Q: What does SevenNet-0 (machine-learned potential) give for tetragonal ZrHfCN (space group #123)?
A: The volume per atom is 12.4 Å3/atom.

Q: What does DFT (PBEsol) give for rhombohedral BiAgS2 (space group #166)?
A: The volume per atom is 21.2 Å3/atom.
Experimentally, BiAgS2 (P-3m1) has a volume of 22.79 Å³/atom (diffraction).

Q: What does DFT (PBEsol) give for cubic AuNa (space group #227)?
A: The volume per atom is 19.3 Å3/atom.

Task: estimate the DFT (PBEsol) result for cubic CuAl3 (space group #221).
Answer: volume per atom 14.8 Å3/atom

Q: What does DFT (PBE) give for B2 CuPd (-1.2% (001) biaxial strain)?
A: The volume per atom is 13.7 Å3/atom.
Experimentally, unstrained CuPd (Pm-3m) has a volume of 13.34 Å³/atom (diffraction).

Task: estimate the DFT (PBE) result for AgBr (space group F-43m).
Answer: volume per atom 31.5 Å3/atom
When AgBr (Fm-3m) is measured, the volume is 24.04 Å³/atom (diffraction).

Task: estimate the DFT (PBEsol) result for fcc Ag (-0.75% (001) biaxial strain).
Answer: volume per atom 16.6 Å3/atom
When unstrained Ag (Fm-3m) is measured, the volume is 17.06 Å³/atom (diffraction).

Task: estimate the DFT (r2SCAN) result for tetragonal ordered Mg0.5Hg0.5S (space group #115).
Answer: volume per atom 24.2 Å3/atom